First-principles data

With DFT-r2SCAN, we obtain for VWC2 in Pmm2, no. 25 a V/N of 10 Å³ per atom. With rigid-ion Morse (force field), we obtain for Sr2ZrTiO6 in I4/m, no. 87 a V/N of 13 Å³ per atom. Calculations on GaAlO3 in R3, no. 146 with MACE-MPA-0 (machine-learned potential) yield a V/N of 10 Å³ per atom. With DFT-r2SCAN, we obtain for diamond-cubic Ge a V/N of 23 Å³ per atom. In the lab, it shows a volume of 22.64 Å³/atom (298 K, diffraction). Calculations on InGaP2 in P3m1 (-1.5% biaxial strain in the (10-10) plane) with MACE-MPA-0 (machine-learned potential) yield a V/N of 23 Å³ per atom. With PET-OMat-S (machine-learned potential), we obtain for Y2Zn17 in R-3m, no. 166 (+1.2% strain applied along the [0001] axis) a V/N of 16 Å³ per atom. In the lab, unstrained Y2Zn17 (R-3m) shows a volume of 16.07 Å³/atom (diffraction). Calculations on Sn4Si4C5Ge3 in P3m1, no. 156 (at a pressure of 3 GPa) with rev-vdW-DF2 yield a V/N of 17 Å³ per atom. Calculations on TaW3S8 in Pmm2, no. 25 (under biaxial strain of -3% in the (010) plane) with GFN1-xTB (tight binding) yield a V/N of 16 Å³ per atom.